Calculated properties

With GGA-PBE, we obtain for wurtzite gallium nitride (P6_3mc) (-1% biaxial strain in the (0001) plane) a computed direct gap Eg,dir of 1.756 eV. Experiment gives unstrained GaN (wurtzite, P63mc) a band gap of 3.42 eV. With HSE03, we obtain for Sr2TiSnO6 (I4/m) (+1% uniaxial strain along [110]) a computed direct gap Eg,dir of 4.117 eV. Calculations on GaIn2ScO6 (R3) (-0.75% biaxial strain in the (0001) plane) with GGA-PBEsol yield a computed direct gap Eg,dir of 2.609 eV. With GGA-PBEsol, we obtain for 2H-silicon carbide (P6_3mc) (-1.5% uniaxial strain along [0001]) a computed direct gap Eg,dir of 3.739 eV. As measured, unstrained SiC (3C, F-43m) has a smallest direct gap of 6.0 eV (298 K). Calculations on lanthanum yttrium oxide (P3m1) (+1.5% uniaxial strain along [0001], other dimensions held) with GW (G0W0 from PBE) yield a computed direct gap Eg,dir of 6.170 eV. Calculations on SnSc2SrO6 (R32) with GGA-PBEsol yield a computed direct gap Eg,dir of 1.351 eV. Calculations on Al2YLaO6 (R32) (+2.4% uniaxial strain along [11-20]) with PBE0+D3(BJ)-ATM (remark: doubtful: the cells may differ in a second way, such as a distortion that only some of them made, so their differences needn't come from the stated change) yield a computed direct gap Eg,dir of 6.627 eV. Calculations on a 2D slab of Ge2TeSe (+1% uniaxial strain along a shortest lattice vector) with HSE06@PBE yield a computed direct gap Eg,dir of 1.219 eV. With LDA, we obtain for Cd2Zn6S6TeSe (Pm) a computed direct gap Eg,dir of 0.438 eV. Calculations on M'-lutetium tantalate with HSE06@PBE yield a computed direct gap Eg,dir of 6.337 eV. Calculations on demicheleite-(Cl) (bismuth sulfochloride) (Pnma) (+3% uniaxial strain along [001]) with HSE06@PBE yield a computed direct gap Eg,dir of 2.598 eV. Experimentally, unstrained BiSCl (SbSI type, Pnma) has a band gap of 1.89 eV. With r²SCAN, we obtain for TiSiN2O (P21) (+4.5% biaxial strain in the (001) plane) a computed direct gap Eg,dir of 2.670 eV. Calculations on AlBN2 (R3m) (-2% biaxial strain in the (0001) plane) with GW (G0W0 from PBE) yield a computed direct gap Eg,dir of 5.407 eV. Calculations on tetragonal lithium metaborate (-0.5% uniaxial strain along [001]) with GGA-PBEsol yield a computed direct gap Eg,dir of 7.287 eV. Experiment gives unstrained LiBO2 (P21/c) an optical gap of 7.56 eV (vacuum-UV transmission cutoff). With r²SCAN, we obtain for wurtzite magnesium oxide a computed direct gap Eg,dir of 4.220 eV. Experiment gives MgO (Fm-3m) a band gap of 7.7 eV (direct, optical). Calculations on TiCuLi2NaSe4 (P-42m) with HSE yield a computed direct gap Eg,dir of 2.960 eV. Calculations on H2O (P42nm) (+3.6% uniaxial strain along [001], other dimensions held) with GW (G0W0 from PBE) yield a computed direct gap Eg,dir of 8.943 eV. Experiment gives unstrained H2O (ice, P63/mmc) an optical gap of 7.4 eV (ultraviolet absorption edge). With HSE06@PBE, we obtain for rutile hafnia (-3% biaxial strain in the (001) plane) a computed direct gap Eg,dir of 5.780 eV. Experimentally, unstrained HfO2 (phase not stated) has a smallest direct gap of 5.9 eV. With HSEsol, we obtain for Ge2ZrTiO6 (Pmm2) a computed direct gap Eg,dir of 3.124 eV. With GW (G0W0 from PBEsol), we obtain for AlGaN2 (P3m1) (+1% biaxial strain in the (0001) plane, other dimensions held) a computed direct gap Eg,dir of 4.156 eV. With GW (G0W0 from PBE), we obtain for cubic perovskite PTO (at 2.5 GPa) a computed direct gap Eg,dir of 2.836 eV. Calculations on cubic diamond (carbon) with PBEsol+D3(BJ) yield a computed direct gap Eg,dir of 5.557 eV. In the lab, C (Fd-3m) shows a smallest direct gap of 7.3 eV (diamond). Calculations on Zn5Mg3S8 (Pm) (+2% biaxial strain in the (100) plane) with LDA yield a computed direct gap Eg,dir of 2.147 eV. With LDA, we obtain for AlInSb2 (Pmc2_1) a computed direct gap Eg,dir of 0.572 eV.